Calculated properties

Within r²SCAN, CuLuSrS3 (Cmcm, orthorhombic) (+3% biaxial strain in the (001) plane) is found to have a mean atomic volume of 22 Å^3/atom. Experimentally, unstrained CuLuSrS3 (Cmcm) has a volume of 21.15 Å³/atom (298 K, diffraction).
AlIn3As4 (Cm, monoclinic) (-0.5% biaxial strain in the (001) plane) was studied in PET-OMAD-S (machine-learned potential), where its mean atomic volume equals 27 Å^3/atom.
Within PBEsol, CsKBrI (P4mm) (+2% biaxial strain in the (100) plane, other dimensions held) is found to have a lowest q = 0 optical phonon frequency ν_opt (minus sign if imaginary) of 24.84 1/cm, an average high-frequency dielectric constant of 2.658 and a long-wavelength index of refraction (isotropic average) of 1.630.
Within WC, MoWO6 (P4mm) (+1.5% biaxial strain in the (001) plane) is found to have a computed bandgap of 0.2 eV.
ScGe2SbS5 (P3m1, trigonal) was studied in GLLB-SC, where its directionally averaged hole effective mass (harmonic mean) equals 0.724 mₑ.
InLuTe2 (I4/mcm, tetragonal) was studied in SevenNet-0 (machine-learned potential), where its C11 equals 15.91 GPa, its C12 equals 16.26 GPa, its C13 equals 14.06 GPa, its C33 equals 60.57 GPa and its C44 equals -8.56 GPa.
InScO3 (R32, rhombohedral) (-3% biaxial strain in the (0001) plane) was studied in RPBE, where its mean atomic volume equals 13 Å^3/atom.
Al2GaInSc2N6 (C2, monoclinic) (at 16 GPa) was studied in PBEsol, where its longest center-to-vertex distance in the Ga coordination polyhedron equals 2.227 Å and its volumetric strain equals -6.267 %.
Within CHGNet 0.3.0 (machine-learned potential), VZrN2 (P4/mmm, tetragonal) (+0.75% uniaxial strain along [110]) is found to have a mean atomic volume of 11 Å^3/atom.
Sn4S2SeTe (Pm, monoclinic) (on the lattice of Ge4S2SeTe) was studied in LDA, where its density of states N(E) averaged over approximately E_F ± 0.2 eV equals 0.079 states/eV per atom.
Within PBE, MnPtAgGe (F-43m) is found to have a density of states N(E) averaged over approximately E_F ± 0.2 eV of 0.334 states/eV per atom, a mean Fermi velocity ⟨v_F⟩ of 6.174 10⁵ m/s, a spin polarization near the Fermi level of 1.69 % and a largest on-site spin moment of 4.125 Bohr magnetons.
Within MACE-MPA-0 (machine-learned potential), FeMnLaGe2 (I-4m2, tetragonal) (+1.5% uniaxial strain along [110]) is found to have a mean atomic volume of 18 Å^3/atom.
Within PBEsol, In2GaAs2Sb (P3m1) is found to have a density of states N(E) averaged over approximately E_F ± 0.2 eV of 0.072 states/eV per atom.
Within SevenNet-0 (machine-learned potential), Mg2CdZnSe4 (P4/mmm) (-2.25% biaxial strain in the (110) plane) is found to have a mean atomic volume of 21 Å^3/atom.
ScFeLa2O6 (P4/mmm, tetragonal) (at 3 GPa) was studied in PET-OMat-S (machine-learned potential), where its mean atomic volume equals 13 Å^3/atom.
Within PBEsol, hcp Co (P63/mmc, hexagonal) is found to have a product of resistivity and electron mean free path, averaged over directions of 6.015 10⁻¹⁶ Ω m², a ρλ perpendicular to the c-axis of 7.010 10⁻¹⁶ Ω m² and a c-axis resistivity–mean free path product of 4.686 10⁻¹⁶ Ω m². When Co (P63/mmc) is measured, the product of resistivity and mean free path is 12.2 10⁻¹⁶ Ω m² (film, by Fuchs' model, Fuchs-Sondheimer fit of resistivity against thickness).
Within PBEsol+D3, Zn3Mg2O5 (R3m, rhombohedral) (-1% uniaxial strain along [0001]) is found to have a m_e* of 0.22 mₑ.
VAlSe4 (I-4, tetragonal) (+2.4% biaxial strain in the (001) plane, other dimensions held) was studied in PBEsol, where its ⟨d_NN⟩ equals 2.306 Å, its shortest bond length from Se to its first coordination sphere equals 2.284 Å and its longest center-to-vertex distance in the Se coordination polyhedron equals 2.416 Å.
Within PBE, hexagonal CdS is found to have a relative energy vs. the sphalerite-type polymorph of -1.23 meV/atom.
MoW4N5 (P-6m2, hexagonal) (-2% biaxial strain in the (0001) plane) was studied in SevenNet-0 (machine-learned potential), where its mean atomic volume equals 10 Å^3/atom.
Within LDA (VWN), InSc2N3 (C2/m, monoclinic) (C2/m order with 44% unlike pairs) is found to have a computed bandgap of 1.1 eV.
Within rev-vdW-DF2, Mo2NbTaS8 (Imm2, orthorhombic) (-1% biaxial strain in the (010) plane) (remark: doubtful) is found to have a density of states N(E) averaged over approximately E_F ± 0.4 eV of 0.343 states/eV per atom.
Within SevenNet-l3i5 (machine-learned potential), SnPbAl2O6 (Pmm2, orthorhombic) is found to have a lowest q = 0 optical phonon frequency ν_opt (minus sign if imaginary) of -291.5 1/cm.
Within PBE, AlAgLi2 (Fm-3m, cubic) is found to have a C44 of 49.11 GPa and a Hill-averaged Poisson ratio of 0.307.
Cs3YBr6 (Fm-3m) (at 1.5 GPa) was studied in r²SCAN, where its unit-cell parameter a equals 11.96 Å, its volumetric mass density equals 3.751 g/cm3, its ⟨d_NN⟩ equals 3.089 Å, its shortest bond length from Cs to its first coordination sphere equals 3.243 Å, its longest center-to-vertex distance in the Cs coordination polyhedron equals 4.237 Å and its volumetric strain equals -8.358 %.
Within HSE06@PBE, zinc-blende GaAs (F-43m) (+2% biaxial strain in the (110) plane, other dimensions held) is found to have a computed bandgap of 0.8 eV. In experiments on unstrained GaAs (F-43m), the band gap is 1.43 eV (bulk).
Within PBE, PdFe (Pm-3m, cubic) (remark: not the ground state) is found to have a unit-cell parameter a of 3.049 Å, a volumetric mass density of 9.510 g/cm3 and a ⟨d_NN⟩ of 2.640 Å.
ZnMg5O6 (Cmmm, orthorhombic) (+1% biaxial strain in the (001) plane, other dimensions held) was studied in rigid-ion Morse (force field), where its strain energy equals 2.289 meV/atom and its mean biaxial stress (tension positive) equals 3.764 GPa.
Within RPBE, Zn3K2P2Br2 (Ima2, orthorhombic) is found to have a computed bandgap of 2.5 eV.
Within GW (G0W0@PBE), GaInS2 (P-6m2, hexagonal) (+4.5% biaxial strain in the (0001) plane) is found to have a computed bandgap of 0.9 eV.
ZrSi (Cmmm, orthorhombic) was studied in PBEsol, where its volumetric mass density equals 5.656 g/cm3, its ⟨d_NN⟩ equals 2.738 Å, its unit-cell parameter a equals 3.893 Å, its unit-cell edge length b equals 4.675 Å, its unit-cell edge length c equals 3.850 Å and its average distance from the Zr site to its 12 nearest neighbors equals 2.936 Å. Measurements on ZrSi (phase not stated) find a density of 5.65 g/cm³ (X-ray).
Within r²SCAN+SOC, NaCl-type WN is found to have a mean atomic volume of 10 Å^3/atom. Measurements on WN (P-6m2) find a volume of 10.23 Å³/atom (diffraction).